BaSnS3 (barium tin sulfide) (Pnma, #62), (010) facet, 3.9 Å thick film; HSE; surface energy γ 0.1 J/m2
NiWO4 (nickel tungsten oxide) (P2/c, #13); LDA+U (remark: not the ground state); largest local spin magnetic moment μ_spin 1.767 Bohr magnetons; vs measured: ordered moment 2.25 μB (for Ni, by neutron diffraction, on a single crystal)
NbO (niobium oxide) (Pm-3m, #221), Gd(Nb), substitution level 1/12; HSE12s; density of states N(E) averaged over approximately EF ± 0.4 eV 0.201 states/eV per atom; spin polarization near the Fermi level 1.85 %; net spin magnetic moment per cell 7.123 Bohr magnetons; largest local spin magnetic moment μ_spin 6.979 Bohr magnetons
TaAs (tantalum arsenide) (P63/mmc, #194); r2SCAN+SOC (remark: doubtful: it includes the strain energy of another functional's geometry); formation energy -0.5 eV per atom
MgRuNiGa intermetallic (F-43m, #216), (110) facet, 10.5 Å thick film; GGA-PBEsol; workfunction 4.4 eV
HfZr4N (hafnium zirconium nitride) (P-1, #2), (110) facet, 3.7 Å thick film; GGA-PBEsol; calculated energy band gap 0.0 eV
Ti2C (titanium carbide), thin film exposing the (100) face, ~10 Å thick, outermost Ti replaced by Ta; rMS-RPBEl; workfunction 3.3 eV
Hf8CN5 (P1), O substituting for N (site 4 of 5), 1 in 10; r²SCAN; density of states N(E) averaged over approximately EF ± 0.4 eV 0.434 states/eV per atom
ordered InTe0.5S0.5 (Pmn21, #31), (110) facet, 12.5 Å thick film; HSE; E_vac − E_CBM 3.8 eV
Li2MnF5 (lithium manganese fluoride) (P-1, #2), O(F) (next to 2 Li and 2 Mn), substitution level 1/20; GGA-PBEsol; calculated largest spacing between adjacent energy levels near the Fermi level 0.706 eV; calculated E_gap (HOMO-LUMO) 0.706 eV
LiNbO3-type ZnSnO3, Ir(Sn), substitution level 1/8; DFT-LDA; calculated E_gap (HOMO-LUMO) 0.000 eV
Ni3Cu2Al3 intermetallic (P-1, #2); r2SCAN-L (remark: doubtful: it includes the strain energy of another functional's geometry); formation energy -0.4 eV per atom
Cd6SeTe5 (P1); HSE; calculated largest spacing between adjacent energy levels near the Fermi level 1.408 eV; calculated E_gap (HOMO-LUMO) 1.408 eV
YWN2 (Pnma), O substituting for N (next to 3 W and 3 Y), 1 in 16; BEEF-vdW; calculated E_gap (HOMO-LUMO) 0.000 eV
AuAl intermetallic (P4/nmm, #129), (001) facet, 10.5 Å thick film; DFT-LDA; calculated energy band gap 0.0 eV; vs measured: bulk AuAl (phase not stated): band gap 0 eV (metallic, no gap)
RuZn4 intermetallic (I4/m, #87); HSE; calculated energy band gap 0.0 eV
Mn2CoZn intermetallic (F-43m, #216); OFR2; density of states N(E) averaged over approximately EF ± 0.2 eV 0.605 states/eV per atom; average vF 1.680 10⁵ m/s; spin polarization near the Fermi level 45.40 %; largest local spin magnetic moment μ_spin 3.254 Bohr magnetons
Mg2Au4AgAl intermetallic (R-3m, #166), (11-20) facet, 6.8 Å thick film; HSE; workfunction 4.3 eV
layered LiNbO2, Na(Li), substitution level 1/8; DD-r2SCANH; calculated largest spacing between adjacent energy levels near the Fermi level 2.439 eV; calculated E_gap (HOMO-LUMO) 2.439 eV
HgMgTe2 (R3m), (11-20) surface, 6.9 Å film; HSE06@PBE; E_vac − E_CBM 3.7 eV
Fe2PdNi6 (C2/m), (001) surface, 21.4 Å film; HSE; total magnetic moment per atom 1.3 Bohr magnetons per atom
ordered ZnS0.125Te0.875 (R3m, #160), V(Te) (q = 0) (site 4 of 7), 48-atom supercell, referenced to the pure elements; r2SCAN+D3(BJ)-ATM (remark: doubtful: it includes the strain energy of another functional's geometry); formation energy E_f 3.9 eV
Hf2ZrSe6 (hafnium zirconium selenide) (C2/m, #12), 2D sheet, 1 monolayer; r2SCAN+D3(BJ); calculated energy band gap 0.9 eV
MgPbBr4 (magnesium lead bromide) (P2/m, #10); HSE06+D3; calculated direct gap Eg,dir 4.484 eV; hole effective mass mh* harmonically averaged over directions 0.869 m_0